Simulation summary

Calculations on AgCu2 (space group P6_3/mmc) with PET-OMAD-S (machine-learned potential) yield a volume per atom of 13 Å^3/atom.
With mBEEF, we obtain for InAg3 (space group I4/mmm) (-1.6% uniaxial strain along [001]) a volume per atom of 18 Å^3/atom. When unstrained InAg3 (Pm-3m) is measured, the volume is 17.79 Å³/atom (diffraction).
With rev-vdW-DF2, we obtain for nickel disulfide (space group P-3m1) a volume per atom of 15 Å^3/atom. As measured, NiS2 (Pa-3) has a volume of 15.33 Å³/atom (diffraction).
Calculations on Hg4MgSTe4 (space group Imm2) with PET-OMAD-S (machine-learned potential) yield a volume per atom of 32 Å^3/atom.
Calculations on Co2BaSi (space group Pmmn) with DFT-PBEsol yield a volume per atom of 20 Å^3/atom.
With r2SCAN+rVV10, we obtain for ordered SnSe0.5Te0.5 (space group Cm) a volume per atom of 30 Å^3/atom.
Calculations on Pb7Bi2 (space group P-31m) (-0.8% biaxial strain in the (0001) plane) with hybrid DFT (HSE06) yield a volume per atom of 31 Å^3/atom.
With DFT-PBEsol, we obtain for ScSmSi (space group I4/mmm) (-1.2% biaxial strain in the (100) plane) a volume per atom of 23 Å^3/atom. Experimentally, unstrained ScSmSi (I4/mmm) has a volume of 23.48 Å³/atom (diffraction).